Comparing methods with experiment: transverse speed of sound

A15 V3Si (Pm-3n): calculated: SevenNet-l3i5 (machine-learned potential) 3.046 km/s; DFT (PBEsol) 2.421 km/s; r2SCAN meta-GGA 2.686 km/s | measured: 3.82 km/s (by ultrasound); 3.819 km/s (ultrasonic)
enstatite (MgSiO3): calculated: r2SCAN meta-GGA 4.96 km/s | measured: 4.85 km/s (enstatite); 4.9 km/s (Brillouin scattering); 4.99 km/s (orthopyroxene, polycrystal); 4.98 km/s (orthoenstatite, 298 K, Voigt-Reuss-Hill average)
zircon (ZrSiO4): calculated: DFT (PBEsol) 4.678 km/s; HSE06 hybrid DFT 4.812 km/s; r2SCAN meta-GGA 4.815 km/s | measured: 4.828 km/s (zircon, single crystal, 298 K, Hill average from single-crystal elastic constants, ultrasonic pulse)
zinc-blende AgI: calculated: r2SCAN+rVV10 0.85 km/s; DFT (PBE) 1.068 km/s; DFT (PBEsol) 1.05 km/s | measured: 0.86 km/s (B3, polycrystal)
CsCl-type TlCl: calculated: DFT (PBEsol) 1.262 km/s; r2SCAN+rVV10 1.35 km/s; DFT (PBE) 1.091 km/s | measured: 1.147 km/s (CsCl type, 300 K, Hill average from single-crystal constants, ultrasonic pulse); 1.159 km/s (CsCl type, 298 K, Hill average from single-crystal constants, ultrasonic pulse)
α-Zr (P63/mmc): calculated: r2SCAN meta-GGA 2.53 km/s; DFT (PBEsol) 2.169 km/s; DFT (PBE) 2.29 km/s | measured: 2.3 km/s
alpha-Cr2O3: calculated: r2SCAN+U 4.81 km/s | measured: 4.851 km/s (α-Al2O3 type (trigonal), single crystal, 293 K, Hill average, ultrasonic pulse); 4.98 km/s (α-corundum structure, polycrystal)
magnetite (Fe3O4) (Fd-3m): calculated: DFT (PBE) 3.23 km/s; DFT-LDA 3.06 km/s; DFT (PBEsol) 3.2 km/s | measured: 3407 m/s, or 3.407 km/s (magnetite, inverse spinel, single crystal, isotropic aggregate average from single-crystal constants, GHz ultrasonic interferometry)
rhombohedral CdTiO3: calculated: DFT (PBEsol) 2.996 km/s; r2SCAN meta-GGA 3.11 km/s; PET-OMAD-S (machine-learned potential) 2.89 km/s | measured: 3.23 km/s (ilmenite structure, polycrystal)
hcp Mg (P63/mmc): calculated: r2SCAN meta-GGA 3.55 km/s; DFT-LDA 3.347 km/s; DFT (PBEsol) 3.351 km/s | measured: 3050 m/s, or 3.05 km/s (298 K, annealed)
MgFeSiO4 (Pnma): calculated: r2SCAN+U 3.94 km/s | measured: 4.36 km/s (olivine structure, polycrystal, bulk density 3.82 g/cm3); 4.18 km/s (olivine structure, polycrystal, bulk density 3.732 g/cm3)
hcp Zn (P63/mmc): calculated: r2SCAN meta-GGA 2.42 km/s; DFT-LDA 2.41 km/s; DFT (PBE) 2.3 km/s | measured: 2400 m/s, or 2.4 km/s; 2.41 km/s (polycrystal, 293 K); 2.44 km/s (298 K)
rock-salt MgO: calculated: DFT (PBE) 5.857 km/s; r2SCAN meta-GGA 6.17 km/s; DFT (PBEsol) 5.962 km/s | measured: 6.014 km/s (rock salt, 300 K, Hill average of single-crystal constants, ultrasonic pulse)
hcp Tc (P63/mmc): calculated: DFT (PBE) 3.54 km/s; rVV10 3.45 km/s; r2SCAN meta-GGA 3.39 km/s | measured: 3270 m/s, or 3.27 km/s (hcp, polycrystal, 298 K)
orthorhombic CaGeO3 perovskite: calculated: r2SCAN meta-GGA 4.75 km/s | measured: 4.59 km/s (perovskite, isotropic aggregate value)
ceria (CeO2) (Fm-3m): calculated: DFT (PBEsol) 3.329 km/s; DFT (PBE) 3.078 km/s; r2SCAN meta-GGA 3.316 km/s | measured: 3.39 km/s (cubic fluorite, ceramic, ultrasonic time of flight in Paris-Edinburgh press)